DFT results

alpha-PbO (space group P4/nmm), +1% uniaxial strain along [100] by DFT (LDA) => V/N 19 Å³/atom; vs measured: unstrained PbO (P4/nmm): volume = 19.84 Å³/atom (diffraction)
tetragonal InCuNi2 (space group P4/mmm) by DFT (PBEsol) => formation energy per atom -0.1 eV atom⁻¹
stannite-type CdCu2GeTe4, +2% uniaxial deformation along [001] by GAM => V/N 32 Å³/atom
rhombohedral Al10MgO16 (space group R3m), -1.6% uniaxial deformation along [1-100] by DFT (r2SCAN) => E_strain 2.630 meV atom⁻¹, stress along the uniaxial loading direction (positive for tension) -5.449 GPa